Computed values

- GaAlP<sub>2</sub> (R3m), -1.5% biaxial strain parallel to (11-20): DFT (PBEsol) perpendicular strain ε<sub>⊥</sub> along the (11-20) normal 0.969 %
- ScIn2BN4 (C2/m): DFT (PBEsol) atomic volume 10.8 Å³/atom
- BeVMn (Ama2), (001) in-plane biaxial strain of +1.5%, no out-of-plane cell relaxation: AM05 density of states within about 0.4 eV of the Fermi energy 0.858 states/eV per atom
- Mo6AlPt (Pm-3): DFT (PBEsol) density of states within about 0.2 eV of the Fermi energy 0.603 states/eV per atom
- CdMgW<sub>2</sub>O<sub>8</sub> (P2): PET-OMat-S (machine-learned potential) isotropic shear modulus μ (Hill approximation) 52.47 GPa, VRH Young's modulus 138.0 GPa, Poisson's ratio (Hill) 0.315, longitudinal wave speed c<sub>L</sub> in a polycrystal 5.244 km/s, polycrystalline shear wave velocity 2.725 km/s, θ<sub>D</sub> from elastic constants 392.4 K
- cubic CaZrO<sub>3</sub> (Pm-3m): DFT (PBE) (remark: doubtful) harmonic mean of the directional hole effective masses 1.307 m_e
- BiVS<sub>4</sub> (P-6m2), NSP calculation: DFT (PBE) (remark: doubtful: it includes the strain energy of another functional's geometry) energy relative to the solution obtained from ferromagnetic initial spins 88.76 meV per V atom
- InGaTe<sub>2</sub> (R3m): MACE-MPA-0+D3(BJ) (machine-learned potential) bulk elastic modulus 27 GPa
- W3MoO12 (P4): PET-OMAD-S (machine-learned potential) (remark: without LO-TO splitting) highest phonon wavenumber at q = 0 (without LO–TO splitting) 1039 cm⁻¹
- Ge<sub>7</sub>Si<sub>3</sub> (R3m), uniaxially strained by +4.5% along [0001]: DFT (PBE) lattice parameter a 3.990 Å, c-axis length 51.30 Å, crystallographic density D<sub>x</sub> 4.175 g/cc, ⟨d<sub>NN</sub>⟩ 2.463 Å, smallest first-neighbour distance of germanium 2.458 Å, longest Ge–X distance (X = first-shell neighbor) 2.577 Å
- GaAl<sub>4</sub>P<sub>3</sub>As<sub>2</sub> (Imm2), +2% biaxial strain parallel to (001): DFT (PBE) atomic volume 22.3 Å³/atom
- Ba<sub>2</sub>ZrTiO<sub>6</sub> (P4/mmm): HSE06 hybrid DFT computed E<sub>g</sub> (direct) 3.528 eV
- CdZn<sub>5</sub>Se<sub>3</sub>Te<sub>3</sub> (P3m1): WC formation energy -0.39 eV atom⁻¹
- rock salt ScN (Fm-3m): DFT (PBEsol) atomic volume 11.2 Å³/atom [measured: volume 10.94 Å³/atom (diffraction)]
- MnVO<sub>4</sub> (Cmmm): PET-OMat-S (machine-learned potential) atomic volume 10.0 Å³/atom
- HfTi3O8 (C222), +2.4% uniaxial strain along [010]: DFT-LDA longest Ti–X distance (X = first-shell neighbor) 2.059 Å, average transverse strain -0.715 %